Calculated properties

Task: estimate the HSE06 result for ZnTlAlSeTe3 (P1).
Answer: calculated energy band gap 1.1 eV

Q: What does HSE06 give for HgZn3Se4 (P-43m)?
A: The calculated energy band gap is 1.6 eV.

Q: What does HSE06 give for KCdSbCl<sub>6</sub> (P312, no. 149)?
A: The volume per atom is 32 A^3/atom.

Experiment gives Al2Si4O11 (P-1) a volume of 13.06 Å³/atom (diffraction).
Q: What does HSE06+D3(BJ) give for dehydroxylated pyrophyllite (Al2Si4O11) (P-1)?
A: The volume per atom is 13 A^3/atom.

Q: What does vdW-DF3-opt1 give for BeCd<sub>3</sub>SeTe<sub>3</sub> (Cm, no. 8)?
A: The m<sub>e</sub>* is 0.10 m₀.

Q: What does PBEsol give for the platinum aluminum silicide Pt<sub>5</sub>AlSi (P4/mmm, no. 123)?
A: The elastic modulus C<sub>33</sub> is 354.1 GPa, the elastic modulus C<sub>44</sub> is 102.9 GPa, the VRH Poisson's ratio is 0.323, the polycrystalline longitudinal sound velocity is 4.756 km s⁻¹, the transverse acoustic velocity v<sub>T</sub> in polycrystalline form is 2.433 km s⁻¹ and the Debye temperature Θ<sub>D</sub> from the average sound velocity is 329.8 K.

Task: estimate the LDA result for the strontium magnesium zinc germanide SrMgZn<sub>2</sub>Ge<sub>2</sub> (C2/m, no. 12).
Answer: average DOS within approximately ±0.4 eV of the Fermi level 0.181 states/eV per atom

Measurements on unstrained AgAlO2 (2H, P63/mmc) find a = 2.896, c = 12.219 Å (single crystal, X-ray diffraction).
Task: estimate the r2SCAN result for 2H delafossite silver aluminate (+1.5% biaxial strain in the (11-20) plane).
Answer: lattice parameter a 2.907 Å, c-axis lattice parameter 12.44 Å, crystallographic density D<sub>x</sub> 6.151 g cm⁻³, average nearest-neighbor distance 1.976 Å, shortest Al–neighbor distance in the first coordination shell 1.920 Å and largest Al–ligand distance in the first coordination shell 1.947 Å